Computed values

DFT-PBE run on monoclinic GeSiO4 [C2, #5], uniaxial [100] strain of +1.5%, laterally clamped finished: CBM effective mass = 0.60 mₑ
DFT-r2SCAN run on MgZnGe2O6 [R3] finished: compression modulus = 189 GPa
DFT-PBEsol run on rhombohedral HgRuAs2 [R3m, #160] finished: crystal density = 8.077 g/cc, ⟨dNN⟩ = 2.389 Å, unit-cell parameter a = 3.994 Å, c lattice constant = 20.16 Å, average of the 4 shortest interatomic distances from the Hg site = 2.647 Å
PBE+D4 run on monoclinic Cs2LiGaH4F2 [C2/m, #12], uniaxial [001] strain of +2%, laterally clamped finished: CBM effective mass = 0.60 mₑ
DFT-PBE run on tetragonal Zr3TiN4 [P4/mmm, #123], biaxial ε∥ = -0.75%, (001) plane finished: density of states within about 0.2 eV of the Fermi energy = 0.380 states/eV per atom, E_strain = 2.327 meV atom⁻¹, ⟨σ∥⟩ (tension positive) = -4.539 GPa
PET-OMat-S (machine-learned potential) run on bct tin [I4/mmm, #139], biaxial ε∥ = -1.2%, (110) plane finished: V/N = 27.6 Å3/atom [experimental value: unstrained Sn (I4/mmm): volume = 29.51 Å³/atom (diffraction)]
SevenNet-l3i5+D3(BJ) (machine-learned potential) run on tetragonal Li2MgSb2O7 [I4/mmm, #139] finished: Hill-averaged shear modulus GH = 69.31 GPa, Young's modulus E in the Hill approximation = 172.0 GPa, C11 = 321.0 GPa, C12 = 68.69 GPa, C13 = 58.02 GPa, C33 = 111.3 GPa
DFT (LDA) run on trigonal TaWSe4 [P-3m1, #164] finished: density of states within about 0.4 eV of the Fermi energy = 0.361 states/eV per atom
DFT-r2SCAN run on SnPbSSe, sheet (remark: doubtful) finished: electron affinity = 2.43 eV
MACE-MPA-0 (machine-learned potential) run on chalcopyrite ZnSiP2 [I-42d] finished: V/N = 19.6 Å3/atom
DFT-PBE run on rhombohedral HgZnSTe [R3m, #160] finished: Hill-averaged shear modulus GH = 19.10 GPa, Young's modulus E in the Hill approximation = 50.45 GPa, C11 = 76.65 GPa, C12 = 32.99 GPa, C13 = 29.11 GPa, C33 = 86.85 GPa
DFT-r2SCAN run on cubic NiTi2 [Fm-3m, #225] finished: V/N = 16.4 Å3/atom [experimental value: NiTi2 (Fd-3m): volume = 14.94 Å³/atom (diffraction)]